Computed values

Compound & Space group & Case & observed & Method & Remark & Result \\
\hline
La4AsN3 & Pm-3m & - & - & DFT (PBEsol) & - & VRH shear modulus G 59.12 GPa; E_Hill 148.4 GPa; maximum zone-centre phonon frequency ω_max of the modelled cell 253.0 1/cm; polycrystalline Poisson's ratio ν (Hill average) 0.255; longitudinal acoustic velocity (polycrystalline average) 5.206 km/s; transverse sound velocity vt of the polycrystalline aggregate 2.984 km/s \\
Ba2NiP & R3m & - & - & DFT (PBEsol) & - & electronic DOS in a window of about ±0.2 eV centered on the Fermi energy 0.662 states/eV per atom; ⟨vF⟩ 3.526 10⁵ m/s \\
SnW2MoS8 & Pmm2 & P substitutional on S (next to 1 Mo and 2 W), 1/16 substitution & - & HSE06+D3(BJ) & - & electronic DOS in a window of about ±0.4 eV centered on the Fermi energy 0.195 states/eV per atom \\
LiH2AsOF6 & Imma & - & - & r2SCAN+rVV10 & - & calculated largest energy gap near the Fermi level 5.624 eV; calculated E_gap (HOMO-LUMO) 5.624 eV \\
Pt2B & P63/mmc & (10-11)-oriented surface, 9.8 Å thick film & - & DFT (PBEsol) & - & surface energy γ 1.4 J/m^2 \\
In5AsP3Sb & P1 & - & - & DFT (PBEsol) & - & volume per atom 27 A^3/atom \\
K2NaRhF6 & Fm-3m & - & - & HISS & - & calculated minimum direct band gap 5.917 eV \\
Cs2GeSeTe & P21/m & (010)-oriented surface, 6.6 Å thick film & - & DFT (PBEsol) & - & surface energy γ 0.2 J/m^2 \\
BaScP2O8 & P-3m1 & Se substituting for P, 1 in 6 & - & r2SCAN meta-GGA & - & electronic DOS in a window of about ±0.4 eV centered on the Fermi energy 0.582 states/eV per atom \\
LaNi2Al3 & P6/mmm & neutral La vacancy defect, 36-atom supercell, elemental reference states & - & HSE06 hybrid DFT & doubtful: it includes the strain energy of another functional's geometry & formation energy 4.8 eV \\
15R-ZnS & - & (11-20)-oriented surface, 5.7 Å thick film & ZnS (phase not stated): ionisation energy = 7.6 eV & r2SCAN meta-GGA & - & ionization energy 6.4 eV \\
CdI2 & P-3m1 & isolated sheet, 2-layer & CdI2 (P63mc): smallest direct gap = 3.8 eV (at an unstated temperature, by optical reflectivity, on a single crystal) & HSE06+D3 & - & calculated minimum direct band gap 3.558 eV \\
Fe4Al3 & I4/mmm & (101)-oriented surface, 8.7 Å thick film & - & r2SCAN meta-GGA & - & nearest-neighbor distance averaged over all atoms 2.471 Å; film thickness (nucleus to nucleus) 8.310 Å; minimum nearest-neighbour distance 2.372 Å \\
La4ZnAl2 & R-3m & (10-11)-oriented surface, 13.4 Å thick film & - & mBEEF & - & workfunction 3.0 eV \\
NiPt & I41/amd & (001)-oriented surface, 5.7 Å thick film & - & r2SCAN meta-GGA & doubtful & workfunction 5.3 eV \\
PbSnTe2 & R3m & - & - & PET-OMat-S (machine-learned potential) & - & formation energy -0.3 eV atom⁻¹ \\